DFT results

Cr₆ZnSi (P4/mmm) by GGA-PBEsol (remark: doubtful) → density of states within about 0.2 eV of the Fermi level 0.883 states/eV per atom, spin polarisation near the Fermi level -22.27 %, shear modulus (Hill average) 78.24 GPa, Young's modulus (Hill average) 198.3 GPa, elastic constant C11 262.3 GPa, elastic constant C12 44.96 GPa
Zr3NbN2 (Amm2) by PBEsol+DMFT → theoretical band gap 0.00 eV
KInSe₂ (I4̄m2) by PET-OMat-S+D3(BJ) (machine-learned potential) → volume 29.2 Å³ per atom; vs measured: KInSe2 (C2/c): volume 31.17 Å³/atom (diffraction)
Tl₆Si₅ (R3̄c) by HSE → bulk modulus 48 GPa
BaCa (R3̄m) by r2SCAN+D3(BJ) → formation energy 0.07 eV per atom
HfVTi₂S₈ (P3m1), on the lattice of HfZrTi2S8 by r2SCAN+rVV10 → magnetic moment 0.08 μB per atom
LaAuO2 (R-3m), at 4 GPa by HSE → theoretical band gap 3.69 eV
Ba₂EuCaMg₂ (I4/mmm) by MACE-MPA-0 (machine-learned potential) (remark: not the ground state) → shear modulus (Hill average) 10.19 GPa, Young's modulus (Hill average) 25.22 GPa, highest zone-centre vibration of the computed cell 152.9 cm⁻¹, energy of mixing from Ba3CaMg2 and Eu3CaMg2 in the P4/mmm structure 13.90 meV/atom, Poisson's ratio (Hill average) 0.237, longitudinal speed of sound in a polycrystal 2.943 km/s